First-principles data

Q: What does TM give for Ca2Si3O8 [C2/m, No. 12] (+1% biaxial strain in the (001) plane)?
A: The median optical transition energy is 11.82 eV, the elastic strain energy is 1.327 meV per atom and the average of the two in-plane principal stresses (tension taken as positive) is 2.299 GPa.

Task: estimate the GGA-PBEsol result for NaAlS2 [R3m].
Answer: CBM effective mass 0.45 m_0

Task: estimate the GGA-PBEsol result for BaLaTi2N5 [P4/mmm, No. 123].
Answer: D(E) averaged from about 0.2 eV below to about 0.2 eV above E_F 0.606 states/eV per atom

Q: What does SevenNet-l3i5+D3(BJ) (machine-learned potential) give for InAl5PAs5 [Pmm2, No. 25]?
A: The G_H is 30.09 GPa, the VRH-averaged elastic modulus E is 79.01 GPa, the Poisson's ratio ν_H in the Hill approximation is 0.313, the H_V (empirical estimate) is 4.543 GPa, the polycrystalline longitudinal elastic wave velocity v_l is 5.327 km/s and the transverse sound velocity v_t of the polycrystalline aggregate is 2.780 km/s.

Task: estimate the GGA-PBEsol result for ZrTa2Ti3Sn3 [Amm2] (remark: without LO-TO splitting).
Answer: highest Γ-point phonon frequency 317 cm^-1

Q: What does HSEsol give for TaCo2 [Fd-3m, No. 227]?
A: The total magnetic moment per atom is 0.89 μB per atom.

Q: What does LDA give for CaAgAs [I41md]?
A: The atomic volume is 21.9 Å³/atom.
In the lab, CaAgAs (P-62m) shows a volume of 21.32 Å³/atom (diffraction).

Task: estimate the optB88-vdW result for C20H17ClN2O4 [P1, No. 1] (at 8 GPa) (remark: doubtful).
Answer: CBM effective mass 3.43 m_0

Q: What does HSE06+D3(BJ) give for C6H5FN2 [P-1]?
A: The formation energy from the elements is -0.16 eV per atom.

Task: estimate the SevenNet-l3i5 (machine-learned potential) result for CuAuSn8 [C222, No. 21].
Answer: atomic volume 25.5 Å³/atom

Q: What does GGA-PBEsol give for BaLaNaS3 [Cmcm, No. 63]?
A: The atomic volume is 26.3 Å³/atom.

Task: estimate the GGA-PBEsol result for FeCo4Pd [P6/mmm].
Answer: Poisson's ratio ν_H in the Hill approximation 0.333, polycrystalline longitudinal elastic wave velocity v_l 5.838 km/s, transverse sound velocity v_t of the polycrystalline aggregate 2.920 km/s and elastic Debye temperature θ_D 432.4 K

Task: estimate the r²SCAN result for Pb3O4 [Pbam, No. 55].
Answer: CBM effective mass 0.55 m_0

Q: What does PET-OMat-S (machine-learned potential) give for Li3BiSe4 [I-42m, No. 121]?
A: The G_H is 8.47 GPa, the VRH-averaged elastic modulus E is 22.74 GPa, the c11 is 29.53 GPa, the c12 is 21.53 GPa, the c13 is 19.15 GPa and the c33 is 37.25 GPa.

Task: estimate the r²SCAN result for Ti2AlN [P63/mmc, No. 194] (-1.5% biaxial strain in the (11-20) plane).
Answer: out-of-plane strain normal to (11-20) 0.798 %

Q: What does optPBE-vdW give for In2Ga3As3Sb2 [R3m, No. 160] (-0.75% uniaxial strain along [0001])?
A: The elastic strain energy is 0.457 meV per atom and the applied uniaxial stress (σ > 0 for tension) is -0.636 GPa.

Task: estimate the GGA-PBEsol result for Fe3Pd3Mn2 [Pmmm] (remark: not the ground state).
Answer: total magnetic moment per atom 2.04 μB per atom

Task: estimate the r²SCAN result for HfNbMo2N4 [P-3m1, No. 164].
Answer: D(E) averaged from about 0.4 eV below to about 0.4 eV above E_F 0.498 states/eV per atom

Q: What does WC give for LaCuGe [P-6m2, No. 187] (+0.75% biaxial strain in the (0001) plane)?
A: The atomic volume is 21.5 Å³/atom.

Task: estimate the HSE06+D3 result for C6HF2N3O6 [C2, No. 5] (at 1.5 GPa).
Answer: CBM effective mass 2.18 m_0

Task: estimate the r²SCAN result for Ca2BiPO6 [Cmc21, No. 36].
Answer: formation energy from the elements -2.75 eV per atom

Task: estimate the GGA-PBEsol result for TaWMo2C4 [P3m1, No. 156].
Answer: formation energy from the elements -0.25 eV per atom

Q: What does HSE give for Au2Al2SeS3 [C2, No. 5] (on the lattice of Ag2Al2SeS3)?
A: The CBM effective mass is 0.33 m_0.

Task: estimate the GGA-PBEsol result for AlB2N2Sb [P3m1, No. 156] (on the lattice of AlB2N2As).
Answer: D(E) averaged from about 0.2 eV below to about 0.2 eV above E_F 0.172 states/eV per atom

Task: estimate the GGA-PBEsol result for Nb6Cr2Sn [Imm2, No. 44] (+3% biaxial strain in the (001) plane, other dimensions held).
Answer: D(E) averaged from about 0.2 eV below to about 0.2 eV above E_F 1.087 states/eV per atom, elastic strain energy 33.20 meV per atom and average of the two in-plane principal stresses (tension taken as positive) 10.41 GPa

Q: What does HSE give for Cr4WC4N [R-3m]?
A: The D(E) averaged from about 0.2 eV below to about 0.2 eV above E_F is 0.308 states/eV per atom, the degree of spin polarisation around E_F is 78.36 % and the maximum site-projected spin moment is 2.554 Bohr magnetons.

Task: estimate the MACE-MPA-0 (machine-learned potential) result for Fe7InCN [P4/nmm, No. 129].
Answer: formation energy from the elements 0.05 eV per atom

Task: estimate the SCAN result for Li8SF6 [R-3, No. 148] (remark: doubtful: it includes the strain energy of another functional's geometry).
Answer: formation energy from the elements -2.77 eV per atom

Q: What does PBEsol+DMFT give for YCo2NiGa4 [R-3m, No. 166]?
A: The long-time d-shell moment in the paramagnet (maximum over sites) is 0.226 Bohr magnetons, the largest instantaneous d-shell magnetic moment is 1.401 Bohr magnetons and the mass enhancement m*/m is 1.358.

Q: What does rVV10 give for C10H6Br2AgI4N2 [P-1, No. 2] (at 1 GPa)?
A: The atomic volume is 17.0 Å³/atom.

Task: estimate the HSE06+D3(BJ) result for C40H60N2O6 [P-1, No. 2].
Answer: calculated energy band gap 1.77 eV
When C40H60N2O6 (P-1) is measured, the optical gap is 1.91 eV (film, optical absorption).

Q: What does GGA-PBEsol give for SbGa4NAs4 [R3m, No. 160]?
A: The D(E) averaged from about 0.2 eV below to about 0.2 eV above E_F is 0.030 states/eV per atom.